{"compound": "IrMn", "space_group": "P4/mmm", "system": "+1% biaxial strain in the (001) plane", "method": "r²SCAN", "electronic DOS in a window of about ±0.4 eV centered on the Fermi energy [states/eV per atom]": 1.105, "largest single-site spin moment (m_max) [μ_B]": 3.512, "orbital magnetic moment of the most magnetic element [μ_B]": 0.074, "strain energy [meV/atom]": 2.069, "mean biaxial stress (tension positive) [GPa]": 2.187}
{"compound": "LaCN2Cl", "space_group": "P21/m", "system": "-1.2% biaxial strain in the (001) plane", "experimental value": "unstrained LaCN2Cl (P21/m): volume 15.92 Å³/atom (diffraction)", "method": "revTPSS", "mean atomic volume [Å^3/atom]": 15.7}
{"compound": "PdCu2Li2", "space_group": "R-3m", "method": "GAM", "ΔH_f [eV atom⁻¹]": -0.06}
{"compound": "Nb2Cu", "space_group": "P63/mmc", "system": "at 10 GPa", "method": "LDA", "mean atomic volume [Å^3/atom]": 14.7}
{"compound": "C5H5F3Zr", "space_group": "P21/m", "system": "at 1.5 GPa", "method": "M06-2X", "theoretical direct band gap [eV]": 8.202}
{"compound": "Zr2Br5Cl", "space_group": "Amm2", "method": "rVV10", "lowest zone-center optical phonon frequency (negative if imaginary) [cm⁻¹]": 53.08}
{"compound": "NaSrHfNbO6", "space_group": "F-43m", "system": "+1% biaxial strain in the (001) plane", "method": "GGA-PBEsol", "remark": "doubtful", "m_h* (harmonic average over directions) [m₀]": 1.462}
{"compound": "C10H10Cl4N2Pt", "space_group": "C2/m", "system": "at 3 GPa", "method": "rVV10", "average electron effective mass [m₀]": 2.20}